Task: estimate the HSE06@PBE result for Li2ClF(110) surface (P4/mmm) (11.9 Å thick) (remark: doubtful: the cells may differ in a second way, such as a distortion that only some of them made, so their differences needn't come from the stated change).
Answer: computed band-gap energy 7.7 eV

Q: What does r2SCAN+rVV10 give for orthorhombic PtSi(010) surface (Pnma) (5.4 Å thick)?
A: The computed band-gap energy is 0.0 eV.
When bulk PtSi (B31, Pnma) is measured, the band gap is 0 eV (a metal, no gap).

Task: estimate the PW91 result for MgNa4Te2Cl2 (I4/mmm).
Answer: computed band-gap energy 0.8 eV

Task: estimate the HSE06 hybrid DFT result for MgCdGe2As4 (I-4).
Answer: computed band-gap energy 0.8 eV

Task: estimate the DFT (PBE) result for Ru2WZr3Si3(010) surface (Amm2) (17.7 Å thick).
Answer: computed band-gap energy 0.0 eV

Task: estimate the HSE06@PBE result for Li2SiO3(110) surface (Cmc21) (4.7 Å thick).
Answer: computed band-gap energy 5.4 eV

Task: estimate the DFT (PBEsol) result for SnCuO2 (P4/nmm).
Answer: computed band-gap energy 0.0 eV

Task: estimate the HSE06+D3(BJ) result for ordered In0.25Ga0.75Se (Pm).
Answer: computed band-gap energy 1.4 eV

Q: What does HSE06@PBE give for Na3AlGeSe (Ima2)?
A: The computed band-gap energy is 0.9 eV.

Q: What does HSE06 hybrid DFT give for AlIn2PSb2(010) surface (Imm2) (4.4 Å thick)?
A: The computed band-gap energy is 1.3 eV.

Task: estimate the DFT-LDA result for K2PtCl6-type WRb2Cl6.
Answer: computed band-gap energy 0.0 eV

Task: estimate the PBE0@PBE result for a 2D slab of rhombohedral WS2 (3 layers thick).
Answer: computed band-gap energy 2.3 eV
Measurements on WS2 (R3m) find an optical gap of 2.0 eV (nanostructure, 1 layer, 295 K, photoluminescence).

Task: estimate the DFT (PBE) result for a 2D slab of NiPtS2 (R3m) (1-layer slab).
Answer: computed band-gap energy 0.0 eV

Q: What does HSE06 hybrid DFT give for MgGeO3(100) surface (C2/m) (6.2 Å thick)?
A: The computed band-gap energy is 5.4 eV.
Measurements on bulk MgGeO3 (Pbca) find an optical gap of 5.68 eV (polycrystal, 295 K, diffuse reflectance).

Q: What does HSE06@PBE give for β-GaAlO3(100) surface (10.4 Å thick)?
A: The computed band-gap energy is 4.1 eV.
Experimentally, GaAlO3 (alloy, R-3c) has a band gap of 6.45 eV (film, XPS energy-loss onset).

Q: What does r2SCAN+D4 give for a sheet of BiSbTe3 (R3m) (2 layers)?
A: The computed band-gap energy is 0.6 eV.

Task: estimate the vdW-DF-cx result for NiCoHfSi2(100) surface (I-4m2) (5.6 Å thick).
Answer: computed band-gap energy 0.0 eV

Task: estimate the HSE06@PBE result for a 2D slab of AgP2SbSe6 (C2) (2 layers thick).
Answer: computed band-gap energy 1.9 eV

Q: What does DFT (PBE) give for zinc-blende ZnSe(110) surface (F-43m) (6.1 Å thick)?
A: The computed band-gap energy is 1.9 eV.
Experimentally, bulk ZnSe (cubic, F-43m) has a band gap of 2.67 eV (300 K).

Task: estimate the r2SCAN meta-GGA result for a 2D slab of Si5C3.
Answer: computed band-gap energy 1.7 eV

Task: estimate the PBE+D3 result for zinc-blende GaP (F-43m).
Answer: computed band-gap energy 1.6 eV
Experimentally, GaP (F-43m) has a band gap of 2.26 eV (zinc blende, indirect).

Task: estimate the HSE06@PBE result for ordered Zn0.75Cd0.25Te (P-43m).
Answer: computed band-gap energy 1.8 eV

Q: What does DFT (PBEsol) give for MoTa(010) surface (Cmmm) (9.3 Å thick)?
A: The computed band-gap energy is 0.0 eV.

Task: estimate the HSE06@PBE result for 1T-HfSe2 (P-3m1).
Answer: computed band-gap energy 1.0 eV
Experiment gives HfSe2 (P-3m1) a band gap of 1.1 eV.

Q: What does DFT (PBEsol) give for In2CTe (R3m)?
A: The computed band-gap energy is 0.0 eV.

Task: estimate the DFT (PBE) result for a sheet of SnHfPtSe6.
Answer: computed band-gap energy 0.8 eV

Task: estimate the HSE06 hybrid DFT result for the (110) surface of zinc-blende CdTe (F-43m) (11.7 Å film).
Answer: computed band-gap energy 2.0 eV
When bulk CdTe (F-43m) is measured, the band gap is 1.56 eV (0 K).

Task: estimate the HSE06@PBE result for Ge3SSeTe(010) surface (Cm) (8.0 Å thick).
Answer: computed band-gap energy 1.1 eV

Task: estimate the HSE06 hybrid DFT result for Sc2AlInO6 (R3).
Answer: computed band-gap energy 5.1 eV

Task: estimate the HSE06@PBE result for a sheet of WMoO6 (Pmc21) (3 layers).
Answer: computed band-gap energy 1.8 eV

Task: estimate the HSE06@PBE result for the (010) surface of InAlGa2S6 (Cm) (3.7 Å film).
Answer: computed band-gap energy 2.5 eV

Q: What does DFT (PBEsol) give for TiSi(100) surface (Cmmm) (10.8 Å thick)?
A: The computed band-gap energy is 0.0 eV.
Experiment gives bulk TiSi (Pnma) a band gap of 0 eV (metallic, no gap).